formula	symmetry	case	lab value	theory	remark	result
Ni$_{4}$Ag$_{3}$In$_{3}$	No. 164	neutral missing silver atom ($\mathrm{V_{Ag}}$) (11-fold site), 30-atom cell, from the pure elements	-	TM	doubtful: it includes the strain energy of another functional's geometry	formation energy 1.42 eV
Cs$_{2}$AgCuO$_{4}$	No. 38	neutral missing cesium atom ($\mathrm{V_{Cs}}$) (6-fold site), 32-atom cell	-	r²SCAN+rVV10	-	net magnetic moment of the simulation cell (spin only) 1 μB; highest spin moment of any atom 0.082 μB
SbTeSe	No. 12	lead substituting for antimony ($\mathrm{Pb_{Sb}}$), 1 in 12	-	r²SCAN	-	lattice parameter along the a axis 14.39 Å; b-axis length 4.197 Å; unit cell dimension c 6.955 Å; mean dopant–neighbour distance over the 6 closest atoms 3.109 Å; change in average atomic volume -0.104 %
ordered Mg$_{0.5}$Cd$_{0.5}$S$_{0.75}$Se$_{0.25}$	No. 156	indium substituting for cadmium ($\mathrm{In_{Cd}}$) (next to 1 S and 3 Se), 1 in 8	-	HSE06	doubtful	net magnetic moment of the simulation cell (spin only) 0.500 μB; highest spin moment of any atom 0.162 μB
K$_{2}$PtI$_{6}$	No. 128	-	band gap 1.36 eV (powder)	LDA	-	theoretical largest energy gap near the Fermi level 0.764 eV; theoretical occupied-unoccupied gap 0.764 eV
La4Ir3Cu	Pmm2	neutral La-on-Ir antisite (site 1 of 3), 32-atom cell, from the pure elements	-	PET-OMAD-S (machine-learned potential)	doubtful: it relaxed to a cell whose proportions differ from the given one's by over 8%	formation energy 0.26 eV
ZrAuGa	Pnma	(110) surface, 5.2 Å film	-	HSE06	-	vacuum work function 4.32 eV
CaIr2O6	P-31m	(11-20) surface, 7.9 Å film	-	PBEsol	doubtful	vacuum work function 5.73 eV
IrAl$_{3}$	No. 194	hafnium substituting for iridium ($\mathrm{Hf_{Ir}}$), 12.5% Hf	-	r²SCAN	-	electronic density of states near the Fermi level (within about 0.4 eV) 0.155 states/eV per atom
Ga$_{3}$Al$_{3}$As$_{2}$Sb$_{4}$	No. 25	neutral interstitial arsenic ($\mathrm{As_{i}}$), 24-atom cell, from the pure elements	-	optPBE-vdW	doubtful: it includes the strain energy of another functional's geometry	formation energy 2.59 eV
YAlCO	No. 166	neutral missing aluminum atom ($\mathrm{V_{Al}}$), 32-atom cell, from the pure elements	-	r²SCAN	-	formation energy 6.02 eV
cubic perovskite CsCdCl$_{3}$	-	neutral interstitial cesium ($\mathrm{Cs_{i}}$), 40-atom cell	undoped CsCdCl3 (P63/mmc): optical gap 4.75 eV (optical absorption)	r²SCAN+rVV10	-	theoretical largest energy gap near the Fermi level 2.671 eV; theoretical occupied-unoccupied gap 0.000 eV
ScAuAgGa	F-43m	(110) surface, 4.6 Å film	-	LDA	doubtful: it includes the strain energy of another functional's geometry	surface formation energy 1.29 J m⁻²
Pd3In2As	Cmc21	-	-	SevenNet-l3i5 (machine-learned potential)	-	formation energy per atom -0.47 eV per atom
Ba$_{2}$TaN$_{3}$	No. 15	arsenic substituting for nitrogen ($\mathrm{As_{N}}$) (site 1 of 4), 1 in 12	-	DD-r²SCANH	-	theoretical largest energy gap near the Fermi level 2.870 eV; theoretical occupied-unoccupied gap 2.870 eV
CaLaCo$_{4}$P$_{4}$	No. 123	neutral lanthanum-on-cobalt antisite defect ($\mathrm{La_{Co}}$), 40-atom cell, from the pure elements	-	r²SCAN	-	formation energy 3.81 eV
Mg$_{4}$Au$_{3}$Cu	No. 166	(11-20) facet, 6.8 Å film	-	PBEsol	-	surface formation energy 1.00 J m⁻²
ScTa2Al4	I4/mmm	Cd substituting for Sc, 1 in 4	-	PBEsol	-	substitutional energy 2.52 eV
MgO2	Pa-3	Re substituting for Mg, 1 in 8	-	PBEsol	-	lattice parameter along the a axis 4.929 Å; mean dopant–neighbour distance over the 6 closest atoms 1.920 Å; change in average atomic volume 5.823 %
GeSi$_{5}$	No. 11	-	-	mBEEF	doubtful: it includes the strain energy of another functional's geometry	formation energy per atom 0.01 eV per atom
Li$_{2}$MgCoF$_{6}$	No. 146	-	-	HSE06	-	V/N 10.3 Å3/atom
TaSn$_{4}$S$_{5}$Se$_{5}$	No. 8	-	-	r²SCAN+rVV10	-	V/N 24.4 Å3/atom
LaAg$_{2}$Zn$_{2}$	No. 139	(100) facet, 4.3 Å film	-	r²SCAN	-	mean nearest-neighbour distance 2.731 Å; film thickness t from the outermost nuclear positions 2.721 Å; minimum nearest-neighbour distance 2.564 Å
Bi$_{2}$Se$_{3}$O$_{10}$	No. 15	bromine substituting for selenium ($\mathrm{Br_{Se}}$) (4-fold site), 1 in 6	-	r²SCAN	-	substitutional energy 5.48 eV